First-principles data

B20 MnGe by DFT-LDA -> largest single-site spin moment (m_max) 2.342 μ_B; vs experiment: ordered moment = 1.83 μB (B20 cubic, for Mn, 10 K, neutron powder diffraction)
YTlNi6O8 in Pm-3 by r2SCAN meta-GGA -> total magnetic moment per atom 0.41 μ_B/atom
CuInTe2 in P3m1 by DFT (PBE) (remark: doubtful) -> C44 12.46 GPa, νH 0.316, polycrystalline longitudinal sound velocity 3.316 km/s, aggregate shear-wave velocity VS 1.720 km/s, Debye characteristic temperature from elastic data 182.3 K; vs experiment: CuInTe2 (I-42d): longitudinal speed of sound = 3.52 km/s (at room temperature, by ultrasonic pulse-echo, on a polycrystal), transverse speed of sound = 1.85 km/s (at room temperature, by ultrasonic pulse-echo, on a polycrystal); CuInTe2 (chalcopyrite, I-42d): Debye temperature = 191 K (calorimetric, 0 K value, low-temperature specific heat); CuInTe2 (I-42d): Poisson's ratio = 0.313
Hf3Al3C5 in P6_3/mmc, (0001) plane strained biaxially by -0.5% by DFT (PBEsol) -> lattice strain perpendicular to the (0001) planes 0.256 %
FeCo3Pd2 in P3m1 by DFT (PBE) -> total magnetic moment per atom 1.37 μ_B/atom
Hg4SSeTe2 in Pm, in the Cd4SSeTe2 lattice by DFT (PBEsol) -> mean nearest-neighbour distance 2.629 Å, average nearest-neighbor distance at the 4-coordinate Hg site 2.702 Å
ordered W0.5Mo0.5S2 in R3m, (0001) plane strained biaxially by +1% by DFT-LDA -> electron effective mass m* 0.65 m0
La2MnAlO6 in P4/mmm by SevenNet-0 (machine-learned potential) -> atomic volume 11.7 Å³ per atom
NbFeSb half-Heusler by r2SCAN meta-GGA -> atomic volume 17.3 Å³ per atom
HfO2 in P42/nmc, -1% biaxial strain in the (001) plane by DFT (PBE) -> atomic volume 11.0 Å³ per atom; vs experiment: unstrained HfO2 (P21/c): volume = 11.53 Å³/atom (diffraction)
ordered MoS1.5Se0.5, sheet by DFT (PBEsol) (remark: doubtful) -> VBM depth below vacuum 5.59 eV
Nb3W2Mo2 in Fmm2, (001) plane strained biaxially by +2.25%, remaining dimensions unchanged by DFT-LDA -> mean density of states in a window of roughly ±0.2 eV centred on EF 0.705 states/eV per atom